FrK2F3 (#164), under uniaxial strain of +2.4% in the [0001] direction, other dimensions fixed by HSE -> computed band gap 6.99 eV
Al4PAs3 (Pmm2), -1.5% uniaxial strain along [001] by SOGGA11-X -> computed band gap 3.69 eV
YTe (yttrium monotelluride) (#129) by LDA -> computed band gap 0.00 eV; vs observed: YTe (Fm-3m): band gap 0 eV (a metal, no gap)
Sc4ZrTi3In4 (#12) by HISS (remark: doubtful: the cell isn't fully relaxed) -> computed band gap 0.00 eV
InSbF6 (C2/m), +2.25% shear strain between [100] and [010] by r²SCAN (remark: doubtful: the cells may differ in a second way, such as a distortion that only some of them made, so their differences needn't come from the stated change) -> computed band gap 3.45 eV
AlS (P63/mmc) by DD-RSH-CAM -> computed band gap 2.97 eV
BaNi2Pb2O7 (#139) by HISS (remark: not the ground state; doubtful) -> computed band gap 1.66 eV
MgGa5 (#189) by HISS -> computed band gap 0.00 eV
TaV5Se4 (#65) by HISS -> computed band gap 0.00 eV
CaMnF6 (#148), uniaxial [0001] strain of -1.5% by HISS -> computed band gap 6.85 eV
Ta2O5 (Pmmn), +1.5% uniaxial strain along [010] by GW (G₀W₀@r²SCAN) -> computed band gap 3.78 eV; vs observed: unstrained Ta2O5 (phase not stated): band gap 3.9 eV
Hf2SnSe4Te2 (P3m1) by HSE06+D3(BJ) -> computed band gap 0.00 eV
CsNaSe (P-6m2), on the lattice of CsNaS by DD-RSH-CAM -> computed band gap 3.61 eV
SnSi2C3 (#44) by PBE0-1/3 -> computed band gap 3.12 eV
CdBeSe2 (#122), in the MgBeSe2 lattice by HSE -> computed band gap 2.99 eV
BaTiF6 (barium hexafluorotitanate) (#166), uniaxial [11-20] strain of -1.2% by HLE17 -> computed band gap 4.49 eV
Ga3BP4 (#115) by PBEsol+D3 -> computed band gap 0.66 eV
Mg2HfTiN4 (#10), uniaxial [001] strain of +0.5% by B3PW91 -> computed band gap 2.00 eV
Ca2MnO3 (Immm), on the lattice of Ca2CuO3 by HSE -> computed band gap 0.00 eV
ZrPtPdIn (F-43m) by GGA-PBEsol -> computed band gap 0.00 eV
Cs2NaTaSe4 (I-42m) by HSE -> computed band gap 2.95 eV
Mo2W3C5 (#38), in the Ta2W3C5 lattice by HSE -> computed band gap 0.00 eV
Sb4O2S2TeSe (#8) by GGA-PBEsol -> computed band gap 0.60 eV
YScGe2 (#38) by HSE -> computed band gap 0.00 eV
Hg2ZnSeTe2 (Imm2), at 4.5 GPa by AM05 -> computed band gap 0.00 eV
Ruddlesden–Popper Sr3Ti2O7 (I4/mmm), +0.8% biaxial strain in the (001) plane by LDA -> computed band gap 1.81 eV; vs observed: unstrained Sr3Ti2O7 (I4/mmm): band gap 3.44 eV (powder, 295 K, diffuse reflectance)
CaMg3As2N6 (P1) by HSE -> computed band gap 3.92 eV
CsYO2 (R-3m) by HSE -> computed band gap 3.98 eV
LiInO2 (I41/amd) by MS2 -> computed band gap 2.11 eV; vs observed: optical gap 4.0 eV (from a Tauc plot, at an unstated temperature, by diffuse reflectance, on a powder)
InGa2Te2Se (Cm), +1.5% biaxial strain in the (001) plane by HISS+SOC -> computed band gap 1.72 eV
Al2BP3 (#156), uniaxial [0001] strain of +3% by HSE -> computed band gap 1.62 eV
CsMgAuSeS (C2/m) by r²SCAN -> computed band gap 2.62 eV